* inverse Heusler Fe₂CoGa: AM05 cell volume per atom 11.2 Å3/atom [experimental value: Fe2CoGa (Fm-3m): volume = 11.99 Å³/atom (diffraction)]
* Rb₄AuBr₃ (Cmmm, #65): vdW-DF-cx cell volume per atom 41.0 Å3/atom
* Pd₇Cu (Fm3̄m, #225): r2SCAN+rVV10 cell volume per atom 14.3 Å3/atom
* ZrPdCu (I4mm, #107): r2SCAN+SOC cell volume per atom 16.3 Å3/atom
* CsPbInCl₆ (P312, #149), ε_[112̄0] = -0.8%, uniaxial: GGA-PBEsol cell volume per atom 36.1 Å3/atom
* Mg3Hg2Te5 (R3m), at 2 GPa: PET-MAD-S 1.6 (machine-learned potential) cell volume per atom 32.8 Å3/atom
* Hf₂TiS₅Se (Cm, #8), ε_[100] = +4.5%, uniaxial: HSE06+D3(BJ) cell volume per atom 21.2 Å3/atom
* ZrHf₂Se₄Te₂ (P3m1, #156): rVV10 cell volume per atom 27.7 Å3/atom
* Cd2Hg2ZnS5 (I-4m2), -0.5% biaxial strain in the (001) plane: Stillinger-Weber (force field) cell volume per atom 23.7 Å3/atom
* YCuSi (Cmcm, #63): BEEF-vdW cell volume per atom 18.7 Å3/atom [experimental value: YCuSi (P63/mmc): volume = 18.49 Å³/atom (diffraction)]
* In₅N₄As (Imm2, #44): r²SCAN cell volume per atom 17.6 Å3/atom
* CuF₃ (copper(III) fluoride) (P6₃22, #182): BLYP+D3(BJ) cell volume per atom 11.1 Å3/atom